Calculated properties

| Crystal | Space group | Case | Method | Remark | Result | experiment |
|---|---|---|---|---|---|---|
| SrLaCoH$_6$ | F$\bar{4}$3m | - | rev-vdW-DF2 | doubtful | maximum atom-resolved spin moment 0.524 μ_B | - |
| Ag$_2$B$_2$MnO$_6$ | R$\bar{3}$ | Ge at the B position, 1/8 substitution | r2SCAN | doubtful: two programs disagree under PBEsol | maximum atom-resolved spin moment 3.765 μ_B | - |
| Mg$_2$SiO$_4$ | Cmc2$_1$ | Cr at the Si position, 1/6 substitution | r2SCAN | doubtful: two programs disagree under PBEsol | maximum atom-resolved spin moment 1.781 μ_B | - |
| α-FeSO$_4$ | - | - | r2SCAN+rVV10 | - | maximum atom-resolved spin moment 3.537 μ_B | ordered moment = 4.1 μB (orthorhombic, for Fe, 4.2 K) |
| ilmenite-type CuVO$_3$ | R$\bar{3}$ | Sb at the Cu position, 1/8 substitution | PBEsol | doubtful: two programs disagree under PBEsol | maximum atom-resolved spin moment 0.848 μ_B | - |
| Rb$_2$PuCl$_6$(10$\bar{1}$0) surface | P$\bar{3}$m1 | 12.5 Å thin film | HLE16 | - | maximum atom-resolved spin moment 5.024 μ_B | - |
| Sr$_2$Fe$_3$O$_3$S$_2$ | Pbam | - | HSE06 | - | maximum atom-resolved spin moment 3.489 μ_B | ordered moment = 3.75 μB (for Fe, 2 K, neutron powder diffraction) |
| MgV$_2$O$_4$ | Imma | - | HISS | - | maximum atom-resolved spin moment 1.712 μ_B | MgV2O4 (tetragonally distorted spinel, I-4m2): ordered moment = 0.47 μB (for V, neutron diffraction) |
| MnNiS2O8 | P-3m1 | - | r2SCAN | - | maximum atom-resolved spin moment 4.618 μ_B | - |
| cubic V$_4$GaSe$_8$(001) surface | - | 15.1 Å thin film | HSE06 | - | maximum atom-resolved spin moment 2.039 μ_B | - |
| AgNiO2 | C2/c | (001) surface, 7.4 Å film | HSE06 | - | maximum atom-resolved spin moment 0.955 μ_B | - |
| BaMgLaRuO$_6$ | I$\bar{4}$ | - | PBEsol | not the ground state | maximum atom-resolved spin moment 1.599 μ_B | - |
| Mg$_2$RuFeO$_6$ | R3 | neutral Ru-on-Fe antisite defect, cell size N$_{atoms}$ = 40 | SCAN+rVV10 | - | maximum atom-resolved spin moment 4.114 μ_B | - |
| K$_2$NaCuF$_6$ elpasolite | - | - | r2SCAN | not the ground state | maximum atom-resolved spin moment 1.163 μ_B | - |
| Ta2Cr2O11 | R-3m | H substituting for O (site 3 of 3), 1 in 22 | DSH | doubtful: differences from other cells or methods may come from unequal k-meshes, smearings or other settings | maximum atom-resolved spin moment 1.284 μ_B | - |
| Cs$_2$NaTiCl$_6$ | - | (110)-oriented film, approximately 11 Å thick | r2SCAN | - | maximum atom-resolved spin moment 0.879 μ_B | - |
| Sr₂CoReO₆ | No. 14 | (010) surface, 5.5 Å film | r2SCAN+rVV10 | not the ground state | maximum atom-resolved spin moment 2.361 μ_B | - |
| Ta$_4$MoS$_{10}$ | R3m | vanadium at the Ta position (site 4 of 4), 8.33% V substitution | r2SCAN+D3(BJ) | - | maximum atom-resolved spin moment 1.531 μ_B | - |
| brannerite UTi$_2$O$_6$ | - | - | PBEsol+SOC | - | maximum atom-resolved spin moment 1.339 μ_B; largest absolute orbital contribution to an atom's magnetic moment 2.303 μ_B | - |
| MoTlOCl$_4$ | C2 | two-dimensional structure, 1-layer | rVV10 | - | maximum atom-resolved spin moment 0.462 μ_B | - |
| In$_2$MnZnF$_6$ | Fm$\bar{3}$m | - | r2SCAN | - | maximum atom-resolved spin moment 4.430 μ_B | - |
| VPt$_2$SSe$_5$ | Cm | two-dimensional structure, 2L | r2SCAN+D3(BJ) | - | maximum atom-resolved spin moment 1.259 μ_B | - |
| Cs$_2$NaErF$_6$ | I4/mmm | K at the Cs position, 1/6 substitution | HSE06 | not the ground state | maximum atom-resolved spin moment 2.955 μ_B | - |
| SrFe$_2$OSe$_2$ | Pmmn | - | BEEF-vdW | not the ground state; doubtful: the moment doesn't fit the electron count, so bands are partly filled on this k-mesh | maximum atom-resolved spin moment 3.384 μ_B | ordered moment = 3.46 μB (for Fe, 10 K, neutron powder diffraction) |
| delafossite AgAlO$_2$ | R$\bar{3}$m | As at the Ag position, 1/7 substitution | r2SCAN+rVV10 | doubtful: differences from other cells or methods may come from unequal k-meshes, smearings or other settings | maximum atom-resolved spin moment 0.402 μ_B | - |
| PtNiO$_2$ | - | (11$\bar{2}$0)-oriented film, approximately 7 Å thick, indexed in the ordered unit cell, with Cr on the outermost Ni sites | HSE06 | doubtful: the result may have an error that comes from the set-up or the analysis | maximum atom-resolved spin moment 2.451 μ_B | - |
| inverse trirutile Cr$_2$TeO$_6$(001) surface | - | 4.6 Å thin film | HSE06 | - | maximum atom-resolved spin moment 2.506 μ_B | - |
| Li$_2$ReO$_3$ | R$\bar{3}$c | neutral Li-on-Re antisite defect, cell size N$_{atoms}$ = 48 | HSE06 | - | maximum atom-resolved spin moment 1.702 μ_B | - |
| CoTeO3 | Pnma | (001) surface, 10.5 Å film | r2SCAN | not the ground state; doubtful: the result may have an error that comes from the set-up or the analysis | maximum atom-resolved spin moment 2.577 μ_B | - |
| Fr$_2$KFeF$_6$ | Fm$\bar{3}$m | - | r2SCAN | - | maximum atom-resolved spin moment 4.261 μ_B | - |
| CuMoO$_4$-III | - | - | HSEsol | not the ground state | maximum atom-resolved spin moment 0.763 μ_B | - |
| CoAs$_2$O$_6$ | P$\bar{3}$1m | - | PBEsol+SOC | not the ground state | maximum atom-resolved spin moment 2.630 μ_B; largest absolute orbital contribution to an atom's magnetic moment 0.159 μ_B | ordered moment = 2.66 μB (for Co, low-temperature neutron powder diffraction) |